Computed values

Task: estimate the vdW-DF-cx result for a Nb-on-Ta substitution (site 1 of 2) in TaSiC2 (P3m1, trigonal) (substituted fraction x = 1/8).
Answer: density of states within about 0.4 eV of the Fermi level 0.256 states/eV per atom

When MoS2 (2H monolayer, P63/mmc) is measured, the ionisation energy is 6.02 eV (monolayer, UPS).
Task: estimate the rev-vdW-DF2 result for a 2D form of 3R-MoS2 (R3m, rhombohedral) (2-layer) (remark: doubtful).
Answer: ionization energy 5.63 eV

Q: What does PET-OMat-S (machine-learned potential) give for neutral antisite C on the W sublattice (site 2 of 2) in WSiC2 (P3m1, trigonal) (vs. pure elements, 32 atoms/cell)?
A: The formation energy is 2.06 eV.

Task: estimate the PBEsol+D3 result for a Ge2N2O(1 1 0) slab (Imm2, orthorhombic) (11.8 Å thick).
Answer: ionization energy 6.77 eV

Q: What does PBEsol give for HfCoNiSi2 (I-4m2, tetragonal)?
A: The density of states within about 0.4 eV of the Fermi level is 0.635 states/eV per atom, the spin polarisation near the Fermi level is 0.77 % and the largest spin moment on one atom is 0.332 μB.

Q: What does PBE0@PBE give for MgSn2O3 (P21/m)?
A: The calculated band gap is 2.11 eV.

As measured, Ba2CoWO6 (Fm-3m) has an ordered moment of 2 μB (for Co, at 2 K, by neutron diffraction, on a powder).
Q: What does PBE give for double perovskite Ba2CoWO6?
A: The largest spin moment on one atom is 2.684 μB.

Q: What does PBE give for a B-on-Si substitution in α-quartz SiO2 (P3121, trigonal) (substituted fraction x = 1/9)?
A: The substitution energy is 4.15 eV.

In experiments on HgS (F-43m), the C44 is 26.4 GPa (β, 300 K). In experiments on HgS (cinnabar, P3121), the transverse speed of sound is 1.27 km/s. In experiments on HgS (phase not stated), the Debye temperature is 152 K (calorimetric, extrapolated to 0 K).
Q: What does PBE give for zinc-blende HgS (remark: doubtful)?
A: The shear modulus (Hill average) is 17.29 GPa, the Young's modulus (Hill average) is 47.82 GPa, the elastic constant C44 is 27.53 GPa, the transverse speed of sound in a polycrystal is 1.531 km/s and the elastic Debye temperature is 173.3 K.

Q: What does LDA give for GeSi2N4 (Imma, orthorhombic)?
A: The calculated widest gap near the Fermi level is 1.825 eV and the calculated gap between filled and empty levels is 1.825 eV.

Task: estimate the SevenNet-0 (machine-learned potential) result for Ni3In2Bi2 (C2/m, monoclinic) (remark: without LO-TO splitting).
Answer: highest zone-center phonon 194 cm⁻¹

Task: estimate the r2SCAN+D4 result for a N-on-O substitution (site 3 of 3) in ordered Mg0.75Zn0.25O (P4/mmm, tetragonal) ((001)-oriented, in-plane biaxial strain of +1.6%, 1 of 16 sites doped).
Answer: net spin moment of the cell 1 μB and largest spin moment on one atom 0.324 μB

Q: What does PBEsol give for Ga3AlIn2N6 (P31m, trigonal)?
A: The formation energy is -0.53 eV per atom.

Q: What does MACE-MPA-0 (machine-learned potential) give for Pb2BiSb3O6S6 (P1, triclinic) (remark: doubtful: it relaxed to a cell whose proportions differ from the given one's by over 8%)?
A: The elastic Debye temperature is 203.1 K.

Task: estimate the LDA result for Zn2PI (R3m, rhombohedral).
Answer: hole mass (harmonic mean over directions) 0.208 m_e

Q: What does PBE give for a Na2HgO2(1 1 0) slab (I4/mmm, tetragonal) (4.9 Å thick)?
A: The calculated smallest direct gap is 2.076 eV.

Q: What does PBE give for LaYScAlO6 (R3)?
A: The shear modulus (Hill average) is 82.98 GPa, the Young's modulus (Hill average) is 210.9 GPa, the highest zone-centre vibration of the computed cell is 685.4 cm⁻¹, the Poisson's ratio (Hill average) is 0.271, the longitudinal speed of sound in a polycrystal is 6.957 km/s and the transverse speed of sound in a polycrystal is 3.899 km/s.

Task: estimate the PBEsol result for CuMgZnGaS4 (I-4).
Answer: volume 19.5 Å³ per atom

Task: estimate the PBE result for a 2D form of ordered Hf0.75Zr0.25S0.25Se1.75 (Cm, monoclinic) (2-layer).
Answer: electron affinity 5.25 eV

Task: estimate the PET-MAD-S 1.6 (machine-learned potential) result for a 2D form of Ta2WS6 (remark: doubtful: the cell and its end members may not have kept one structure).
Answer: energy of mixing from WS2 and TaS2 as such sheets -8.660 meV/atom

Task: estimate the PBEsol result for the (11-20) surface of layered LiMoO2 (R-3m) (6.9 Å film).
Answer: mean distance to the nearest neighbour 2.010 Å, distance between the film's outermost nuclei 5.641 Å and shortest distance between two atoms 1.960 Å

Q: What does PBEsol give for a NiBi2(0 0 1) slab (C2/m, monoclinic) (21.8 Å thick)?
A: The work function is 4.09 eV.

Q: What does r²SCAN give for neutral interstitial P in cristobalite-type BPO4 (supercell size: 30 atoms)?
A: The calculated widest gap near the Fermi level is 1.944 eV and the calculated gap between filled and empty levels is 1.944 eV.

Task: estimate the PBE result for a C-on-B substitution in Zr2FeB2 (P4/mbm, tetragonal) (C doping level: 12.5%).
Answer: lattice constant a 6.036 Å, lattice constant c 3.444 Å, mean distance from the doped site to its nearest neighbour 1.719 Å and change in volume per atom -1.211 %